When orthorhombic CuAgCo (Imm2, orthorhombic) is calculated with DFT-PBEsol, the volume per atom is 12.9 Å^3/atom. When orthorhombic TaScSr₂O₆ (Amm2, orthorhombic) is calculated with DFT-PBEsol, the volume per atom is 13.2 Å^3/atom. When hexagonal InCsO₂ (P6₃/mmc, hexagonal) is calculated with DFT-PBEsol, the volume per atom is 16.7 Å^3/atom. We ran EAM (force field) on Co2Ag3 (R-3m) and found that its volume per atom is 14.8 Å^3/atom. We ran DFT-PBE on B2 MgLi (Pm3̄m, cubic) (P = 1.5 GPa) and found that its volume per atom is 19.2 Å^3/atom. When rhombohedral TiLiO₂ (R3̄m, rhombohedral) is calculated with SevenNet-l3i5 (machine-learned potential), the volume per atom is 11.5 Å^3/atom. We ran PET-OMAD-S (machine-learned potential) on rhombohedral Sb and found that its volume per atom is 29.8 Å^3/atom. Measurements on it find a volume of 30.21 Å³/atom (299 K, diffraction). We ran PET-OMAD-S (machine-learned potential) on hexagonal Zr₂HfN₃ (P6̄m2, hexagonal) ((0001) plane strained biaxially by +0.5%) and found that its volume per atom is 11.7 Å^3/atom.